1. rocksalt MgS (Fm-3m): DFT-PBEsol volume 17 Å^3/atom [experimental value: volume 17.61 Å³/atom (diffraction)]
2. ThCr2Si2-type SrCo2P2 (I4/mmm): MACE-MPA-0 (machine-learned potential) volume 17 Å^3/atom [experimental value: volume 16.71 Å³/atom (diffraction)]
3. TiSiC2 (P3m1), (0001) plane strained biaxially by -2.4%: DFT-PBE volume 12 Å^3/atom
4. Ti3ZrSe6Te2 (Pm): PBE+D3(BJ) volume 23 Å^3/atom
5. lead titanium oxide (PbTiO3) (R3m): PET-OMAD-S (machine-learned potential) volume 12 Å^3/atom [experimental value: PbTiO3 (P4mm): volume 12.62 Å³/atom (298 K, diffraction)]
6. strontium zirconium copper silicide (SrZrCu4Si4) (P4mm): DFT-PBE volume 16 Å^3/atom
7. VW (Cmmm): DFT-PBEsol volume 14 Å^3/atom
8. MgO (Fm-3m): DFT-PBE volume 10 Å^3/atom [experimental value: volume 9.44 Å³/atom (diffraction)]
9. silver indium tungsten oxide (AgInW2O8) (I-4): MACE-MPA-0 (machine-learned potential) volume 13 Å^3/atom [experimental value: AgInW2O8 (P2/c): volume 12.95 Å³/atom (diffraction)]
10. Ga-Zn compound GaZn (P4/mmm): PET-MAD-S 1.6 (machine-learned potential) volume 17 Å^3/atom
11. InAl2BN4 (P3m1): DFT-PBE volume 11 Å^3/atom
12. full-Heusler Ni2MnSn, (111) plane strained biaxially by -0.75%: MACE-MPA-0 (machine-learned potential) volume 14 Å^3/atom [experimental value: unstrained Ni2MnSn (Fm-3m): volume 13.85 Å³/atom (diffraction)]
13. Ca-Mg-Pd-Hg compound Ca2MgPdHg (Imm2): DFT-PBE volume 26 Å^3/atom
14. Ba2MgCl4I2 (I4/mmm): MACE-MPA-0 (machine-learned potential) volume 38 Å^3/atom
15. lanthanum oxide (La2O3) (P6/mmm), starting from the P321 structure: DFT-PBE volume 23 Å^3/atom [experimental value: La2O3 (Ia-3): volume 18.62 Å³/atom (diffraction)]
16. ScNbSi4 (I4/mmm): AM05 volume 17 Å^3/atom
17. In4NP2As (Amm2), at 8 GPa: DFT-PBE volume 22 Å^3/atom
18. barium zirconium oxide (BaZrO3) (I4/mcm), -1.5% [001] uniaxial strain: DFT-PBEsol volume 15 Å^3/atom [experimental value: unstrained BaZrO3 (Pm-3m): volume 14.73 Å³/atom (diffraction)]
19. barium aluminum hafnium oxide (BaAl2HfO6) (P4/mmm): DFT-PBEsol volume 10 Å^3/atom
20. HgCdSe2 (P63mc): PBE+D3(BJ) volume 29 Å^3/atom
21. WGeSi (Amm2), +2% [010] uniaxial strain: DFT-PBE volume 15 Å^3/atom
22. β-quartz SiO2, at 4 GPa: DFT-r2SCAN volume 13 Å^3/atom [experimental value: SiO2 (P6222) at ambient pressure: volume 13.23 Å³/atom (diffraction)]
23. double perovskite Ba2InTaO6: DFT-PBEsol volume 14 Å^3/atom
24. GeSb (Pm-3m): DFT-PBE volume 23 Å^3/atom